First-principles data

compound  space group  case  method  remark  result  expt.
Ca3(PO4)2 (tricalcium phosphate)  R-3m, no. 166  -  r²SCAN  without LO-TO splitting  top zone-centre optical mode 1096 cm^-1  highest zone-centre phonon = 1095 cm⁻¹ (powder, Raman)
Li3Al2  R-3m, no. 166  -  r²SCAN  -  enthalpy of formation -0.19 eV atom⁻¹  -
NaAgRe2O8  I-4  -  r²SCAN+rVV10  -  V/N 13.4 Å³ per atom  -
Tm2NiAs2  P6_3/mmc, no. 194  -  r²SCAN  4f moments left out  net magnetization 0.00 Bohr magnetons per atom  -
(HF)2(CO2)  Cm, no. 8  -  r²SCAN+rVV10  -  V/N 12.5 Å³ per atom  -
MgPt2Cd  P4/mmm, no. 123  -  r²SCAN  -  room-temperature resistivity 3.8 μΩ cm  -
RhSi3SbAs2  Cm, no. 8  -  r²SCAN+rVV10  -  net magnetization 0.00 Bohr magnetons per atom  -
KNaTeO3  R3c, no. 161  -  r²SCAN+rVV10  -  enthalpy of formation -1.62 eV atom⁻¹  -
Th5ScSi4  P4/m  -  r²SCAN  -  calculated density 8.78 g/cc; signed distance to the hull of all other phases (positive above) 23 meV/atom; E_coh 5.93 eV atom⁻¹; DOS at EF 0.96 per eV per atom  -
AgRhS2  R3m, no. 160  -  r²SCAN  -  V/N 18.2 Å³ per atom  -
Zn2PoO3Br2  Pccn, no. 56  -  r²SCAN, of the electrons alone, at long wavelengths  -  RI 2.047; linear birefringence 0.091  -
SrCaRhH6  F-43m, no. 216  -  GGA-PBEsol  -  calculated density 3.99 g/cc; DOS at EF 0.15 per eV per atom  -
Rb2TiO3 (rubidium metatitanate)  Cmcm, no. 63  -  r²SCAN  -  calculated lowest direct bandgap 4.06 eV  -
NaScS2  P63/mmc  carriers: holes  a model fitted to full electron-phonon transport (PBEsol, on bands fitted to HSE06's, with spin-orbit coupling)  -  p-type PF_max (averaged over directions, model fitted to full electron-phonon matrix elements) 3.5 μW/(cm K²)  -
CsAu (cesium auride)  Pm-3m, no. 221  -  r²SCAN+rVV10  -  calculated Kane energy at the minimum direct band gap 11.91 eV  -
Cs2SnF6 (cesium hexafluorostannate)  Fm-3m, no. 225  -  r²SCAN  -  enthalpy of formation -3.00 eV atom⁻¹  -
AgBiP2S6  P2_1, no. 4  -  r²SCAN  -  enthalpy of formation -0.33 eV atom⁻¹  -
Ge5Te3Br4  Imm2, no. 44  -  HSE  -  calculated E_gap 1.35 eV  -
K2RhInH6  R-3m  -  a calculation of effective masses (r²SCAN on HSE06's structure, without spin-orbit coupling)  -  splitting between the spin-up and spin-down valence band maxima 0.00 eV; direction-averaged effective mass of electrons or holes, whichever is heavier (r2SCAN) 0.73 m0  -
Tl2PtCl6  Fm-3m  gap: HSE06, wavelength: 589, thickness: 500  r²SCAN+rVV10 with independent particles and HSE06's gap  -  ion-clamped dielectric constant within the independent-particle approximation (IPA) 4.68  -
K2PdH4  I4/mmm  -  the Bethe-Salpeter equation (on r²SCAN's bands)  -  Bethe-Salpeter binding energy Eb of the first singlet exciton 1.596 eV; energy separation from S1 to the first bright excitonic state 422 meV; total oscillator strength density of the lowest-lying bright exciton 1.91 per nm³; oscillator strength f of the lowest-energy bright exciton, maximized over light polarization 5.7 per nm³; exciton singlet–triplet splitting 479.1 meV  -
Li9Cr2F15  Cm  -  r²SCAN+U  the magnetic order is undecided  maximum local magnetic moment 2.40 μ_B; μ0M 0.29 T; energetic preference for ferromagnetism over the lowest-lying alternative ordering 0.0 meV per magnetic atom  -
MgPd2Hg  P4/mmm, no. 123  -  GGA-PBEsol  -  room-temperature resistivity 4.8 μΩ cm  -
La2HgTe  I4/mmm, no. 139  -  r²SCAN+rVV10  -  calculated density 8.53 g/cc; E_coh 3.92 eV atom⁻¹; DOS at EF 0.806 per eV per atom  -
zircon-type ScAsO4  I41/amd  -  r²SCAN  -  calculated density 4.41 g/cc; signed distance to the hull of all other phases (positive above) -117 meV/atom; E_coh 5.51 eV atom⁻¹  -
RhSeI  P63mc  -  GGA-PBE  -  calculated E_gap 0.52 eV  -
BaGa2As2  P2_1/c, no. 14  -  r²SCAN with independent particles and HSE06's gap, where absorption reaches 1 per μm  by direct transitions alone, 0.25 eV above the indirect gap  optical absorption edge taken at α = 1 μm⁻¹ 1.92 eV  -
SrHfN2  P4/nmm, no. 129  -  r²SCAN  -  r2SCAN high-frequency relative permittivity 5.98  -
Li2TlInO4  I-4m2, no. 119  -  r²SCAN  -  V/N 11.5 Å³ per atom  -
Sr2CoTaO6  Fm-3m  -  r²SCAN+U  -  mean fractional phonon linewidth ⟨Γ/ω⟩ at T = 300 K from r²SCAN+U 1.9 %; relative weight of four-phonon processes in the scattering of heat-conducting phonons at 300 K (r2SCAN+U Boltzmann transport) 18 %; largest eigenvalue of κ_lat (r2SCAN+U, phonon BTE, T = 300 K) 7.47 W/mK; phonon mean free path at 50% cumulative lattice thermal conductivity at 300 K (BTE, r2SCAN+U) 6.4 nm; directionally averaged isotopically pure lattice thermal conductivity κ_lat at 300 K from the Boltzmann transport equation with r²SCAN+U 7.49 W/mK  -
CrSI  F-43m, no. 216  -  r²SCAN+rVV10  -  maximum local magnetic moment 2.83 μ_B; μ0M 0.46 T; energetic preference for ferromagnetism over the lowest-lying alternative ordering 5 meV per magnetic atom  -
Ca(BH4)2  P42/m  -  r²SCAN  -  calculated density 1.19 g/cc; signed distance to the hull of all other phases (positive above) 9 meV/atom; E_coh 3.41 eV atom⁻¹  Ca(BH4)2 (phase not stated): density = 1.069 g/cm³